formula, space group, system, method, remark, theoretical electronic band gap [eV], observed
alpha-AlLiO2, -, -, LDA, -, 6.80, -
orthorhombic GaAg6Sb, "Pmm2, #25", -2.25% uniaxial strain parallel to [100], r²SCAN, -, 0.00, -
Ni5AuZn6, Pmmm, +2% biaxial strain in the (100) plane, LDA, -, 0.00, -
cubic InPdNa, "F-43m, #216", at a pressure of 1.5 GPa, LDA, -, 0.00, -
ordered Mo0.5W0.5S2, -, two-dimensional (2D) nanosheet, r²SCAN, -, 1.77, -
cubic NbKCl6, "F-43m, #216", -, revPBE, -, 2.10, -
rhombohedral Al2Sc5N7, "R-3m, #166", -, PBE, doubtful: the gap is so narrow that the bands may be crossed or inverted, 0.14, -
monoclinic NbTaO2S2, "Cm, #8", "under biaxial strain of +2.4% in the (100) plane, other dimensions fixed", rev-vdW-DF2, -, 0.00, -
rock-salt MgO, -, "under biaxial strain of +3% in the (111) plane, other dimensions fixed", HSE06@PBE, -, 5.77, "unstrained MgO (Fm-3m): band gap = 7.7 eV (direct, optical)"
rhombohedral LaAgNCl, "R3m, #160", ε_biax = +1% in the (0001) plane, PBEsol, -, 1.54, -
monoclinic Pd3YN2I2, "Cc, #9", "under biaxial strain of -4.5% in the (001) plane, other dimensions fixed", vdW-DF-C09, -, 0.00, -
ordered InSe0.5S0.5, -, two-dimensional (2D) nanosheet, PBEsol, -, 1.75, -
Co3NiSi8, Cmmm, -2% uniaxial strain along [010], LDA, -, 0.00, -
KInP2S7, C2, -3% biaxial strain in the (010) plane, HSE06@PBE, -, 3.13, -
cubic Mn, "Im-3m, #229", -, BLYP, not the ground state, 0.00, "Mn (P4132): band gap = 0 eV (a metal, no gap)"
marcasite-type OsAs2, -, ε_biax = +1% in the (010) plane, PBEsol, -, 0.58, "unstrained OsAs2 (Pnnm): optical gap = 0.9 eV (298 K, approximate, diffuse reflectance)"
monoclinic Cu2GeS3, "Cc, #9", ε_biax = +2% in the (001) plane, PBEsol, -, 0.00, unstrained Cu2GeS3 (Cc): band gap = 1.59 eV (exciton photoluminescence)
tetragonal BaTe2, "I4/mcm, #140", -, GW (G0W0 from PBE), -, 0.97, -
orthorhombic PbCsIClBr, "Pmmm, #47", -, HSE06@PBE, -, 1.91, -
orthorhombic PbHfSr2O6, "Pmm2, #25", -, PBEsol, -, 0.92, -
trigonal ordered Ga0.625Al0.375Se, "P3m1, #156", -, HSE06@PBE, -, 1.65, -
CdS, P63mc, -, PBE0@PBE, -, 2.63, CdS (phase not stated): band gap = 2.4 eV (bulk crystal)
tetragonal Sn2LaKO6, "P4/mmm, #123", sheared by +6.75% between the [110] and [001] axes, HSE06@PBE, -, 3.15, -
8H-SiC, "P63mc, #186", -4.5% uniaxial strain parallel to [0001], PBEsol, -, 1.26, "unstrained SiC (8H, P63mc): band gap = 2.86 eV (indirect, exciton gap)"